Within HSE06 hybrid DFT, Al2 Ru1 Ti1 [I4̄m2] is found to have a theoretical band gap of 0.88 eV.

O6 Sn2 Zr1 [P3̄1m] was studied in DFT-LDA, where its theoretical band gap equals 3.43 eV.

Within HSE06 hybrid DFT, niobium(II) oxide [Pm3̄m] (at 2.5 GPa) is found to have a theoretical band gap of 0.00 eV. Experiment gives NbO (Pm-3m) at ambient pressure a band gap of 0 eV (a metal, no gap).

Ag1 O5 Se2 [C2/c] was studied in rVV10, where its theoretical band gap equals 0.00 eV.

Within r2SCAN meta-GGA, YPd3Al2 [P6/mmm] is found to have a theoretical band gap of 0.00 eV.

Ga3 Mg2 Ru1 [R3̄m] (-1% biaxial strain in the (0001) plane) was studied in HSE06 hybrid DFT, where its theoretical band gap equals 0.00 eV.

K2Li2ZrSe4 [C222] was studied in vdW-DF2, where its theoretical band gap equals 2.13 eV.

Within rMGGAC, InAl3TeSe3 [Cm] is found to have a theoretical band gap of 1.70 eV.

TaTiMo2Si4 [Pm] was studied in GGA-PBEsol, where its theoretical band gap equals 0.00 eV.

Within DFT-LDA, Pt1 S6 Sn1 Ti1 [R3] (-1.2% biaxial strain in the (0001) plane) is found to have a theoretical band gap of 0.57 eV.

rutile tin(IV) oxide (-4.5% uniaxial strain along [110], other dimensions held) was studied in r2SCAN meta-GGA, where its theoretical band gap equals 2.22 eV. Measurements on unstrained SnO2 (rutile, P42/mnm) find a band gap of 3.7 eV (0 K).

V2MoFe [Fm-3m] was studied in PBEsol+SOC, where its theoretical band gap equals 0.00 eV.

Cl6 K1 Mg1 Rh1 [P312] (on the lattice of RbMgRhCl6) was studied in N12-SX, where its theoretical band gap equals 3.72 eV.

Within DD-RSH-CAM, Mg1 S3 Se3 Zn5 [P3m1] (+1.2% biaxial strain in the (0001) plane) is found to have a theoretical band gap of 3.40 eV.

caesium platinide [Fm3̄m] was studied in GGA-PBEsol, where its theoretical band gap equals 1.36 eV.

Within HSE06 hybrid DFT, ordered Mg₀.₂₅Cd₀.₇₅Te [P4̄m2] is found to have a theoretical band gap of 1.88 eV.